Simulation summary

CCo2Sc in P6222, #180, at 5 GPa / DFT (r2SCAN) / lattice constant a 4.673 Å / lattice constant c 6.985 Å / density 6.594 g/cm³ / mean distance to the nearest neighbour 2.038 Å / shortest distance from C to its first shell of neighbours 1.847 Å / longest distance from C to its first shell of neighbours 1.847 Å
uranium diantimonide in P4/nmm, #129, +1% strain applied along the [110] axis / DFT (r2SCAN) / density of states within about 0.4 eV of the Fermi level 0.821 states/eV per atom / largest spin moment on one atom 2.095 μB; vs measured: unstrained USb2 (P4/nmm): ordered moment 1.9 μB (single crystal, for U, elastic neutron scattering)
BiInSe3 in R3m, #160 / HSE06+D3 / theoretical smallest direct gap 1.379 eV / hole mass (harmonic mean over directions) 0.569 m_e
AlAuSe4Sn in C2, #5, C2 configuration / SevenNet-0 (machine-learned potential) / volume 27.1 Å³/atom
CNSi2Zr4 in P-3m1, #164 / MACE-MPA-0 (machine-learned potential) / bulk modulus 149 GPa
CdLi4As2 in R-3m / PET-OMAD-S (machine-learned potential) / lowest optical phonon at the zone centre (negative if imaginary) 79.19 cm⁻¹
AuCuPd2Sn4 in P312, #149 / rev-vdW-DF2 (remark: doubtful: it includes the strain energy of another functional's geometry) / energy of formation -0.30 eV/atom
YAuSn2S4 in P2/m / LAK (remark: doubtful: it includes the strain energy of another functional's geometry) / energy of formation -0.79 eV/atom
V3MnGa2C2 in P3m1 / PBEsol+DMFT / largest lasting moment of a d shell in the paramagnet 1.644 μB / largest instantaneous moment of a d shell 2.471 μB
KZnCoH6 in P312, at 15 GPa / TASK / theoretical band gap 0.00 eV
Rh2S6Sr in P-31m, #162 / r²SCAN+SOC / volume 20.0 Å³/atom
IO6SrTl in P312, #149 / optB88-vdW (remark: doubtful) / hole mass (harmonic mean over directions) 4.902 m_e
Mo2Pt3 in P3m1, #156, at 12 GPa / DFT (PBEsol) / volume 14.5 Å³/atom
ReTaTe4 in Pmmn, #59 / rev-vdW-DF2 (remark: doubtful) / hole mass (harmonic mean over directions) 1.406 m_e
LaAs2 in Cmmm / r²SCAN-L (remark: doubtful: it includes the strain energy of another functional's geometry) / energy of formation -1.09 eV/atom
Ca3SiO in Imma, +1% uniaxial strain along [010] / hybrid DFT (HSE06) / longest distance from Si to its first shell of neighbours 3.566 Å / mean transverse strain -0.171 %